First-principles data

We ran HSE06 on SrS2 (#71) and found that its volumetric mass density is 3.143 g cm⁻³, its average distance from each atom to its closest neighbor is 2.416 Å, its a-axis length is 5.234 Å, its b-axis lattice constant is 5.330 Å, its lattice constant c is 5.746 Å and its average distance from the Sr site to its 8 nearest neighbors is 3.076 Å.

We ran rVV10 on AlZn3MgLi (#160) (remark: doubtful) and found that its DOS near EF (about ±0.4 eV) is 0.256 states/eV per atom.

When Zr3N (#182) is calculated with r²SCAN+SOC, the E_f is -1.05 eV/atom.

We ran HISS on Pd2CuSn4 (R-3m) (at 2 GPa) and found that its cell volume per atom is 20.1 Å3/atom.

We ran PBEsol on LiN3 (#166) and found that its E_f is -0.23 eV/atom. As measured, LiN3 (C2/m) has a formation enthalpy of 2.6 kcal/mol (298 K).

When Al4Ag2MoNb (#115) is calculated with PET-OMat-S (machine-learned potential), the cell volume per atom is 16.3 Å3/atom.

When KHBr2 (#166) (-2.4% uniaxial strain parallel to [1-100]) is calculated with PBEsol, the elastic strain energy is 0.232 meV atom⁻¹ and the longitudinal stress in uniaxial tension (+) or compression (−) is -0.079 GPa.

We ran optB88-vdW on cubic CaGeO3 perovskite (#221) and found that its cell volume per atom is 10.8 Å3/atom. In the lab, CaGeO3 (Pnma) shows a volume of 10.32 Å³/atom (diffraction).

We ran PBEsol on Ta2NaRbO6 (#225) (remark: doubtful) and found that its harmonic mean of the directional hole effective masses is 1.504 m_0.

When Zr2FeLiO6 (#146) is calculated with HSE06, the volumetric mass density is 4.944 g cm⁻³, the average distance from each atom to its closest neighbor is 2.023 Å, the a-axis length is 5.335 Å and the lattice constant c is 13.95 Å.

When ScKTe2 (#160) is calculated with PBEsol (remark: doubtful), the static dielectric constant is 16.6.

When Ga3ZnBa (#119) is calculated with PET-MAD-S 1.6 (machine-learned potential), the isotropic shear modulus μ (Hill approximation) is 34.21 GPa, the E_VRH is 83.37 GPa, the second-order elastic constant C11 is 92.13 GPa, the second-order elastic constant C12 is 22.81 GPa, the second-order elastic constant C13 is 32.99 GPa and the second-order elastic constant C33 is 82.24 GPa.